NbBa3Sb5 [P63/mcm, hexagonal] by r2SCAN → theoretical band gap 0.00 eV
MnBeCl4 [I-4, tetragonal] by r²SCAN+U+rVV10 → magnetic moment 0.00 μB/atom
Cu2FeC4N4 [C2/m, monoclinic] by r2SCAN → density 2.92 g/cm³, energy above competing phases 345 meV/atom, cohesive energy 5.33 eV/atom
Sn3Pt2Sb3 [R-3, rhombohedral] by r2SCAN → shear modulus 40 GPa, Young's modulus 104 GPa
BeHgSiS4 [I-4, tetragonal] by r²SCAN+rVV10 → density 4.34 g/cm³, energy above competing phases 26 meV/atom, cohesive energy 3.83 eV/atom
MnNiCa2O6 [P21/c, monoclinic] by PBE → magnetic moment 0.30 μB/atom
Nb3Ta2Si3B [P63/mcm, hexagonal] by PBE → formation energy -0.68 eV/atom
LuNd2O4Br [P4/nbm, tetragonal] by PBE (remark: 4f moments left out) → magnetic moment 0.00 μB/atom
PdCs2Br6 [I4/mmm, tetragonal] by r²SCAN+rVV10 → volume 32.3 Å³/atom
MnBO3 [C2/c, monoclinic] by r²SCAN+U → theoretical least direct gap 0.66 eV
AgIO4 [I41/a] by HSE06 → theoretical band gap 1.50 eV [measured: band gap 1.69 eV (direct)]
MnNbAs [P-62m, hexagonal] by PBE → theoretical band gap 0.00 eV
ZrCs2F6 [Fm-3m, cubic] by PBE → volume 23.8 Å³/atom [measured: ZrCs2F6 (P-3m1): volume 19.81 Å³/atom (diffraction)]
PdK2P2 [Cmcm, orthorhombic] by r2SCAN → magnetic moment 0.00 μB/atom
Ti2ON2 [Ibca, orthorhombic] by r²SCANh → theoretical least direct gap 1.74 eV, density 4.48 g/cm³
AlMnSb2O6 [P1, triclinic] by Slack's formula on r²SCAN+rVV10's elastic constants → lattice thermal conductivity at 300 K by Slack's formula 2.5 W/(m K)